First-principles data

Pb2Cs2Cl3Br3 [Pmmm]
functional: MACE-MPA-0 (machine-learned potential)
heat of formation: -1.55 eV per atom

ReMoS4 [Pmma]
functional: MACE-MPA-0 (machine-learned potential)
remark: doubtful: it includes the strain energy of another functional's geometry
heat of formation: -0.60 eV per atom

lautite (CuAsS)
functional: r2SCAN+SOC
remark: doubtful: it includes the strain energy of another functional's geometry
heat of formation: -0.26 eV per atom
experiment: formation enthalpy -64.3 kJ/mol (at 298 K, by electromotive force measurements)

WMoN2 [P3m1]
functional: LDA
heat of formation: -0.74 eV per atom